Simulation summary

| Crystal | Space group | System | experimental value | Functional | Computed largest gap near EF [eV] | Computed electronic gap between occupied and empty levels [eV] |
|---|---|---|---|---|---|---|
| Y2NiZnO6 | R-3 | Al substituting for Zn, 1 in 4 | - | GGA-PBEsol | 0.837 | 0.000 |
| rock salt burnt lime | Fm-3m, #225 | scandium dopant on a calcium site, 1 in every 16 substituted | undoped CaO (Fm-3m): band gap = 6.9 eV (direct, from optical data) | LDA | 3.340 | 0.000 |
| ordered Mg0.5Zn0.5In2O4 | R3m, #160 | - | - | HSE06 | 2.846 | 2.846 |
| willemite-type zinc orthogermanate | - | aluminum dopant on a zinc site (site 1 of 2), 1 in every 12 substituted | undoped Zn2GeO4 (R-3): band gap = 4.9 eV (300 K) | GGA-PBEsol | 1.985 | 0.000 |
| MgCrF6 | P312, #149 | neutral fluorine vacancy, 24-atom simulation cell | - | r²SCAN | 1.968 | 0.043 |
| YBiO3 | C2/c, #15 | tin dopant on a bismuth site, 1 in every 8 substituted | YBiO3 (defective fluorite-type cubic, Fm-3m): smallest direct gap = 3.6 eV (film, spectroscopic ellipsometry and optical transmission) | SOGGA | 1.160 | 0.428 |
| Ti3Si5C8 | P3m1, #156 | phosphorus dopant on a silicon site (site 1 of 5), doped with 5% phosphorus | - | BEEF-vdW | 0.691 | 0.000 |
| TiS3 | P21/m | - | band gap = 0.9 eV (77 K, photocurrent spectroscopy) | HSE06+D3(BJ) | 1.060 | 1.060 |